DFT results

compound	symmetry	case	method	remark	result	experiment
ordered Nb₂Te₀.₅Se₀.₅	Imma, No. 74	-	r²SCAN+D3(BJ)	-	ΔEf -0.49 eV per atom	-
GeSi₂Ta₂V	Cmmm, No. 65	-	SG4	-	mean atomic volume 14.9 A^3/atom	-
Cu	Fm-3m	+1% uniaxial strain along [110]	GFN1-xTB (tight binding)	-	elastic strain energy 0.292 meV/atom; σ (uniaxial, tension positive) 0.633 GPa	-
Ca₃InPd₄	Im3̄m, No. 229	-	DFT (LDA)	-	bulk elastic modulus 89 GPa	-
Mo2N	R-3m	at 8 GPa	MACE-MPA-0 (machine-learned potential)	-	mean atomic volume 11.6 A^3/atom	Mo2N (I41/amd) at ambient pressure: volume 11.76 Å³/atom (diffraction)
O₆SSrTe	R3, No. 146	-	rVV10	-	electron effective mass 1.02 m₀	-
O₅STi₃	P31m, No. 157	-	rVV10	doubtful: two programs disagree under rVV10	minimum optical phonon frequency ω_min at the Γ point (imaginary modes negative) -67.30 cm⁻¹	-
GaB3As3Sb	P3m1	-	PET-OMAD-S (machine-learned potential)	-	minimum optical phonon frequency ω_min at the Γ point (imaginary modes negative) 49.47 cm⁻¹	-
AuCu₂Pd	R3m, No. 160	-	AM05	doubtful: it includes the strain energy of another functional's geometry	ΔEf -0.01 eV per atom	-
AgLiRh₄	Pmmm, No. 47	sheared by +2.4% between the [010] and [001] axes	DFT-HSE06	-	density of states within about 0.2 eV of the Fermi energy 0.653 states/eV per atom; elastic strain energy 2.370 meV/atom; shear stress τ 2.249 GPa	-
AgLaSn	P4/nmm, No. 129	-	DFT-r2SCAN	-	mass density 7.405 g/cc; mean nearest-neighbor separation 3.045 Å; unit-cell parameter a 4.714 Å; unit-cell parameter c 7.376 Å; average Ag-site bond length (12 nearest neighbors) 3.175 Å	-
Nb₂ScSi₂	P4/mbm, No. 127	-	DFT-HSE06	-	density of states within about 0.2 eV of the Fermi energy 0.281 states/eV per atom	-
AlOV₂	P6₃/mmc, No. 194	-	DFT-r2SCAN	-	ΔEf -1.17 eV per atom	-
tetragonal lead(II) titanate	-	sheared by +3% between the [110] and [001] axes	DFT-r2SCAN	-	elastic strain energy 1.928 meV/atom; shear stress τ 1.565 GPa	-
Ba₃MgO₄	Cmmm, No. 65	-	rigid-ion Morse (force field)	-	GH 25.11 GPa; isotropic Young's modulus in the Voigt–Reuss–Hill (VRH) scheme 65.47 GPa; Poisson's ratio (Hill) 0.303; longitudinal wave velocity of the polycrystalline aggregate 3.942 km s⁻¹; transverse elastic wave velocity in the polycrystal 2.094 km s⁻¹; Debye temperature from elastic constants 265.2 K	-
osmium monoboride	P6̄m2, No. 187	-	SG4	-	mean atomic volume 10.2 A^3/atom	-